RhCuAl2 [C2/m, #12] by PET-MAD-S 1.6 (machine-learned potential) (remark: without LO-TO splitting) → highest-frequency Γ mode without LO–TO splitting 380 cm-1
Mg2Hg2SeTe3 [Pmm2], Sb substituting for Te (site 2 of 2), 8.33% Sb by HSE06 (remark: doubtful: the k-mesh, or the interpolation on it, may be too coarse) → total magnetization of the cell 1 μB, maximum site-projected spin moment 0.180 μB
NbAs2 [C2/m], (100) surface, 12.3 Å film by PBE → work function φ 4.7 eV
VCoSi, (110) film, about 12 Å thick (on the ordered crystal's own axes), with Ti for the outermost Si by r²SCAN → mean density of states in a window of roughly ±0.2 eV centred on EF 0.350 states/eV per atom, spin polarisation of the electronic states near the Fermi level 3.15 %, maximum site-projected spin moment 1.135 μB
B2AlAsSb2 [P3m1, #156], Bi_Sb defect (4-fold site), 1 in 8 by HSE06 → calculated maximum gap around the Fermi energy 1.196 eV, calculated HOMO-LUMO gap 1.196 eV
RbZn4As3 [P4/mmm, #123], neutral V_Zn defect, 32-atom cell, from the pure elements by PET-MAD-S 1.6 (machine-learned potential) → formation energy 1.4 eV
GeSi5N8 [I-4, #82], Ga_Si defect (site 1 of 2), 1 in 10 by PET-OMat-S (machine-learned potential) → ΔE_sub 2.7 eV
tungsten mononitride (WN) [P63mc, #186] by rev-vdW-DF2 → average volume per atom 12 A^3/atom; vs measured: WN (P-6m2): volume 10.23 Å³/atom (diffraction)
Ti2SeS3, atomically thin sheet by r²SCAN → CBM depth below vacuum 5.9 eV
titanium (Ti) [Fm-3m, #225], (001) surface, 8.2 Å film by MEAM (force field) → surface energy per unit area 2.2 J m⁻²; vs measured: Ti (P63/mmc): mean surface energy 1.7 J/m²
CoAgAl2(110) surface [P4/mmm, #123], 8.1 Å film by PBEsol → mean density of states in a window of roughly ±0.2 eV centred on EF 0.503 states/eV per atom, maximum site-projected spin moment 0.076 μB
Sc4AlInN6(010) surface [Cmmm, #65], 6.7 Å film by PBE → CBM depth below vacuum 2.7 eV
CdZnSeTe [R3m, #160], neutral Se_Te defect, 28-atom cell, from the pure elements by PBE (remark: doubtful: it includes the strain energy of another functional's geometry) → formation energy -0.8 eV
TiSiC2 [P63mc], (11-20) surface, 4.8 Å film by PBEsol → CBM depth below vacuum 4.3 eV
HfRh3 [Pm-3m, #221], Sc_Hf defect, 1 in 8 by r²SCAN (remark: doubtful) → ΔE_sub 0.7 eV
rock-salt scandium nitride(001) surface, 13.5 Å film by PBE → average distance from each atom to its closest neighbor 2.216 Å, slab thickness d between the centres of the outermost atoms 11.19 Å, minimum interatomic distance 2.184 Å
Sb4S3Te3, neutral Sb vacancy (next to 1 S and 5 Te) in a sheet, 20-atom cell by PBEsol → distance between the outermost atomic planes 7.014 Å, average outward relaxation of the first-neighbor shell around the defect -0.149 Å, maximum host-atom displacement Δr_max 0.983 Å
TiGeO4 [Cmmm] by B3LYP → calculated energy gap 3.2 eV
MgHg4Te5(100) surface [I-4m2, #119], 6.9 Å film by PET-OMAD-S (machine-learned potential) → surface energy per unit area 0.2 J m⁻²
Ag4Al [R-3m, #166] by PBEsol → mean density of states in a window of roughly ±0.4 eV centred on EF 0.284 states/eV per atom
PdNi, (100) film, about 13 Å thick ({111} on the underlying cubic axes) by PBE → work function φ 5.0 eV
AgTlTe(010) surface [Pnma, #62], 4.8 Å film by r²SCAN → calculated energy gap 0.7 eV
NaLiCl2 [P4/mmm, #123] by PBE (remark: doubtful: the cell and its end members may not have kept one structure) → energy relative to the composition-weighted average of NaCl and LiCl in their Fm-3m forms 38.74 meV atom⁻¹
AgPb(110) surface [Pm-3m, #221], 7.8 Å film by WC → mean density of states in a window of roughly ±0.2 eV centred on EF 0.503 states/eV per atom
La6In2CO [P4/mmm, #123], Ba_La defect (next to 2 C), 8.33% Ba by PBE → a-axis length 5.199 Å, lattice parameter c 10.43 Å, average nearest-neighbor distance at the 2-coordinate dopant site 2.815 Å, volume change per atom 1.781 %
HfSn2S6 [C2/m, #12] by PBE+D3(BJ) → mh* (harmonic average over directions) 0.517 m_0
wurtzite indium nitride(10-10) surface [P63mc, #186], 12.4 Å film by r²SCAN → IP 5.2 eV
HfZrNbN3 [I4mm], (110) surface, 4.5 Å film by PW91 → mean density of states in a window of roughly ±0.2 eV centred on EF 0.484 states/eV per atom
palladium diselenide (PdSe2) [Pa-3, #205], (110) surface, 4.4 Å film by LDA → mean density of states in a window of roughly ±0.2 eV centred on EF 0.627 states/eV per atom
PdAs2 [Pa-3] by r²SCAN → average volume per atom 18 A^3/atom; vs measured: volume 17.87 Å³/atom (diffraction)
SrAg2 [Imma, #74], neutral V_Sr defect, 24-atom cell by r²SCAN (remark: doubtful: the average over energy may be far from the value at the Fermi level itself, and can even change the other way) → mean density of states in a window of roughly ±0.4 eV centred on EF 0.323 states/eV per atom
orthorhombic tantalum(V) nitride(001) surface, 15.5 Å film by PBE0@PBE → calculated Eg^dir 3.212 eV